Calculated properties

ordered CdSe₀.₅Te₀.₅ [No. 156], (0001) plane strained biaxially by +3%
functional: PET-OMat-S (machine-learned potential)
energy relative to the unstrained cell: 12.09 meV/atom
mean in-plane stress, positive in tension: 1.904 GPa

PbRu3O8 [Cmmm], -1.5% biaxial strain in the (001) plane, other dimensions held
functional: DFT-r2SCAN
density of states within about 0.4 eV of the Fermi level: 0.558 states/eV per atom

Ni₅Lu [No. 191], [0001], [112̄0] shear strain component = +2.25%
functional: RPBE
magnetic moment: 0.28 μB/atom

ordered PbHf₀.₅Ti₀.₅O₃ [No. 107], at a pressure of 5 GPa
functional: DFT-r2SCAN
change in volume: -3.499 %

Ti₃SrBa₂O₉ [No. 156]
functional: rigid-ion Morse (force field)
remark: doubtful
volume: 12.6 Å³/atom

GeWO5 [Pm]
functional: DFT-PBEsol
formation energy: -1.81 eV/atom

Fe5Pt3 [Im-3m]
functional: EAM (force field)
shear modulus (Hill average): 87.66 GPa
Young's modulus (Hill average): 236.3 GPa
elastic constant C11: 329.0 GPa
elastic constant C12: 222.9 GPa
elastic constant C44: 122.8 GPa
Poisson's ratio (Hill average): 0.347

SnPt₂ [No. 194], at a pressure of 20 GPa
functional: DFT-r2SCAN
calculated band gap: 0.00 eV

ordered BeSe₀.₂₅S₀.₇₅ [No. 215]
functional: DFT-PBEsol
Poisson's ratio (Hill average): 0.223
longitudinal speed of sound in a polycrystal: 7.711 km/s
transverse speed of sound in a polycrystal: 4.604 km/s
elastic Debye temperature: 617.6 K

NiMoWNb [No. 216]
functional: MACE-MPA-0 (machine-learned potential)
volume: 15.2 Å³/atom

ordered Mg₀.₅Zn₀.₅HfO₃ [No. 146], (0001) plane strained biaxially by -2.4%
functional: GLLB-SC
calculated band gap: 7.61 eV

W3ReS8 [P-6m2]
functional: vdW-DF-cx
volume: 17.5 Å³/atom

Al₂ScLaO₆ [No. 121]
functional: DFT-PBE
hole mass (harmonic mean over directions): 1.047 m_e

hcp elemental cadmium
functional: revPBE+D3(BJ)
volume: 21.0 Å³/atom
measured: volume 21.59 Å³/atom (diffraction)

cubic barium titanium oxide, (001) plane strained biaxially by -0.75%
functional: DFT-PBEsol
remark: doubtful
hole mass (harmonic mean over directions): 1.103 m_e

ZrTaGe2 [Immm]
functional: PET-OMat-S (machine-learned potential)
volume: 18.2 Å³/atom

ScLiS₂ [No. 166], -3% (0001) biaxial strain, out-of-plane dimension fixed
functional: PBE+D3(BJ)-ATM
calculated band gap: 1.08 eV

Sn₈ZnNi [No. 21]
functional: DFT-PBE
lattice constant a: 6.459 Å
lattice constant b: 11.88 Å
lattice constant c: 6.477 Å
density: 7.174 g/cm³
mean distance to the nearest neighbour: 2.758 Å

Cu2ZnSnS4 [I-4]
functional: DFT-PBE
volume: 20.5 Å³/atom
measured: volume 20.02 Å³/atom (293 K, diffraction)

SnSi4C2Ge3 [Cm], -1% uniaxial strain along [001]
functional: DFT-PBEsol
density of states within about 0.2 eV of the Fermi level: 0.067 states/eV per atom
energy relative to the unstrained cell: 1.221 meV/atom
uniaxial stress, positive in tension: -2.235 GPa

rock salt zinc monoxide [No. 225], (001) plane strained biaxially by -0.5%
functional: DFT-PBEsol
energy relative to the unstrained cell: 0.406 meV/atom
mean in-plane stress, positive in tension: -1.193 GPa

ordered Hf₀.₇₅Zr₀.₂₅Se₂ [No. 2]
functional: rev-vdW-DF2
remark: doubtful: it includes the strain energy of another functional's geometry
energy relative to the C2/m order: -0.048 meV/atom

Ga2TeSe [R3m], -1.5% biaxial strain in the (0001) plane
functional: DFT (LDA)
volume: 25.7 Å³/atom

MgO [Fm-3m], +2.4% biaxial strain in the (111) plane
functional: rigid-ion Morse (force field)
volume: 9.8 Å³/atom
measured: unstrained MgO (Fm-3m): volume 9.31 Å³/atom (296 K, diffraction)

HfLuNO₂ [No. 51]
functional: DFT-r2SCAN
hole mass (harmonic mean over directions): 0.524 m_e

InScN2 [P3m1]
functional: DFT-PBEsol
electron effective mass: 0.20 m_e

HfNbNi2 [P4/mmm]
functional: DFT-r2SCAN
density of states at the Fermi level: 1.038 states/eV per atom
mean Fermi velocity: 3.274 10⁵ m/s

Ni₃CoSiGe₃ [No. 6]
functional: DFT-PBE
density of states within about 0.2 eV of the Fermi level: 0.330 states/eV per atom

PbS, sheet
functional: rev-vdW-DF2
mean in-plane Young's modulus of the sheet: 50.32 N/m

ordered AlSe₀.₇₅S₀.₂₅ [No. 156], -1.5% (0001) biaxial strain, out-of-plane dimension fixed
functional: DFT (LDA)
energy relative to the unstrained cell: 4.470 meV/atom
mean in-plane stress, positive in tension: -2.064 GPa

SnSi₂O₆ [No. 5]
functional: DFT-PBE
hole mass (harmonic mean over directions): 2.853 m_e

Pb6GaBi [R-3m]
functional: DFT-r2SCAN
density of states within about 0.2 eV of the Fermi level: 0.596 states/eV per atom